## ordered W₀.₅Mo₀.₅Se₂ [C2/m], atomically thin sheet, 2-layer stack
PBE+D3(BJ) results
IP: 4.99 eV

## aluminium nitride, (10-10)-oriented surface, 8.1 Å thick layer
BLYP results
remark: doubtful: it includes the strain energy of another functional's geometry
surface energy σ: 2.19 J m⁻²

## Hg₃AsSe₄I [P6₃mc], P dopant on a Se site (next to 1 As and 2 Hg), on 1 of 16 sublattice sites
PBE+D3(BJ) results
calculated max. energy gap near E_F: 0.729 eV
calculated electronic gap between occupied and empty levels: 0.059 eV
experimental value: undoped Hg3AsSe4I (P63mc): band gap = 2.13 eV (optical absorption)

## B2 PdAl [Pm-3m], (110) surface, 6.5 Å film
optB88-vdW results
density of states within about 0.2 eV of the Fermi energy: 0.401 states/eV per atom

## Ga3PAs2 [P3m1], (11-20) surface, 5.9 Å film
PBE0@PBE results
calculated smallest direct gap: 1.932 eV

## GeSiO4 [I41md], (110) surface, 8.6 Å film
HSE06@PBE results
calculated band gap: 4.87 eV

## TiB [Pnma], W substituting for Ti, 1 in 16
r2SCAN meta-GGA results
length of lattice vector a: 6.081 Å
b: 3.045 Å
lattice parameter c: 4.551 Å
mean dopant-site bond length (CN = 7): 2.368 Å
volumetric strain based on volume per atom: -0.584 %

## InBP₂ [P3m1]
MACE-MPA-0 (machine-learned potential) results
mean atomic volume: 18.3 A^3/atom